Computed values

HSEsol+SOC run on SrAu2Ga2 [P4/nmm], at 1 GPa finished: volume per atom = 20 Å³ per atom
GFN1-xTB (tight binding) run on 1T-niobium disulphide, uniaxial [1-100] strain of +2.4% finished: volume per atom = 15 Å³ per atom
vdW-DF2 run on trigonal SnV2S5Te [P3m1], (0001)-plane biaxial strain: +0.5% finished: volume per atom = 23 Å³ per atom
mBEEF run on In3AlAs2Sb2 [P-4m2] finished: volume per atom = 30 Å³ per atom
DFT (r2SCAN) run on triclinic Ti2TaMoC3 (titanium tantalum molybdenum carbide) [P-1], (010)-plane biaxial strain: -0.5% finished: volume per atom = 12 Å³ per atom
DFT-PBEsol run on Hf2Rh2Zn [Immm] finished: volume per atom = 17 Å³ per atom
hybrid DFT (HSE06) run on monoclinic Sr2AuSbO6 [C2/m] finished: volume per atom = 14 Å³ per atom
hybrid DFT (HSE06) run on orthorhombic intermetallic Ir3Co2 [Cmmm] finished: volume per atom = 13 Å³ per atom
MACE-MPA-0 (machine-learned potential) run on LiIO3 [P63] finished: volume per atom = 14 Å³ per atom [lab value: volume 13.44 Å³/atom (diffraction)]
rVV10 run on monoclinic Ga2Sc2Se3Te3 [P2/m] finished: volume per atom = 27 Å³ per atom
r2SCAN+rVV10 run on Pb2HgS2Br2 [C2/m] finished: volume per atom = 30 Å³ per atom
SevenNet-l3i5 (machine-learned potential) run on Ba2In2O5 [P21/c] finished: volume per atom = 24 Å³ per atom [lab value: Ba2In2O5 (Ima2): volume 16.97 Å³/atom (diffraction)]
PET-OMat-S+D3(BJ) (machine-learned potential) run on orthorhombic In2GaAlN4 (indium gallium aluminum nitride) [Amm2], uniaxial [100] strain of +0.5% finished: volume per atom = 13 Å³ per atom
DFT (r2SCAN) run on HfNb2TiO8 [P2/m] finished: volume per atom = 12 Å³ per atom
DFT-PBEsol run on Ni4Ag [I4/m] finished: volume per atom = 12 Å³ per atom
PET-OMat-S+D3(BJ) (machine-learned potential) run on rhombohedral AgScSeTe [R3m] finished: volume per atom = 24 Å³ per atom